DFT results

Within GGA-PBEsol, trigonal disodium selenite (Na₂SeO₃) (space group P321, no. 150) (+1.5% biaxial strain in the (0001) plane) is found to have a computed smallest direct gap of 4.278 eV.

triclinic CdVBiO₆ (space group P1̄, no. 2) was studied in r²SCAN (remark: doubtful: it includes the strain energy of another functional's geometry), where its formation energy equals -1.58 eV/atom.

B2 CoAl (space group Pm-3m) was studied in GGA-PBE, where its bulk modulus equals 179 GPa. In experiments on CoAl (Pm-3m), the bulk modulus is 162 GPa (CsCl type).

trigonal TiSTe (space group P3m1, no. 156) was studied in LDA (VWN), where its mean Fermi velocity equals 2.550 10⁵ m/s.

Within r²SCAN, rhombohedral HfZr₂Nb₂N₅ (space group R3m, no. 160) (-0.8% biaxial strain in the (0001) plane) is found to have a lattice constant a of 3.161 Å, a lattice constant c of 39.26 Å, a density of 9.048 g/cm³, a mean distance to the nearest neighbour of 2.232 Å and a strain normal to the (0001) plane of 0.767 %.

Within HSE06@PBE, a 2D slab of SnPbSSe (+2.25% biaxial strain in its plane) (remark: doubtful) is found to have an electron affinity of 2.76 eV.

Within optB86b-vdW, MnAu2 (space group I4/mmm) (+0.8% biaxial strain in the (001) plane) is found to have a computed band gap of 0.00 eV.

Within GGA-PBEsol, tetragonal CuSr₂CBr (space group P4/mmm, no. 123) is found to have a density of states within about 0.2 eV of the Fermi level of 0.301 states/eV per atom.

cubic tantalum(IV) carbide was studied in GGA-PBE, where its density of states within about 0.2 eV of the Fermi level equals 0.320 states/eV per atom and its mean Fermi velocity equals 9.473 10⁵ m/s.

Within GGA-PBEsol, KHgAs3O6 (space group R3) (remark: doubtful) is found to have an electron effective mass of 1.02 m_e.

rhombohedral yttrium monoaluminate (YAlO₃) (space group R3̄c, no. 167) was studied in GGA-PBEsol, where its lowest optical phonon at the zone centre (negative if imaginary) equals 12.66 cm⁻¹ and its mean electronic relative permittivity equals 4.278. Experiment gives YAlO3 (orthorhombic distorted perovskite (Pbnm), Pnma) an electronic permittivity of 3.7 (single crystal, along c, 300 K, spectroscopic ellipsometry).

Within rev-vdW-DF2, orthorhombic CuGaCl₄ (space group Cmmm, no. 65) (at 6 GPa) (remark: doubtful: the gap is so narrow that the bands may be inverted) is found to have an electron effective mass of 0.55 m_e.

tetragonal CsRbMgSe₂ (space group P4̄m2, no. 115) was studied in PET-OMat-S+D3(BJ) (machine-learned potential) (remark: without LO-TO splitting), where its highest zone-center phonon equals 253 cm-1.

Within GGA-PBE, tetragonal Hf₂GeO₆ (space group I4/mmm, no. 139) (remark: doubtful: it includes the strain energy of another functional's geometry) is found to have a formation energy of -2.50 eV/atom.

wurtzite InN (space group P63mc) (-1.5% biaxial strain in the (0001) plane) was studied in MACE-MPA-0 (machine-learned potential), where its volume equals 15.9 Å³/atom. When unstrained InN (P63mc) is measured, the volume is 15.39 Å³/atom (diffraction).

Within SevenNet-l3i5 (machine-learned potential), PtCrO2 (space group C2/m) (-3% uniaxial strain along [001]) (remark: doubtful) is found to have an energy relative to the unstrained cell of 7.391 meV/atom and a uniaxial stress, positive in tension of -6.295 GPa.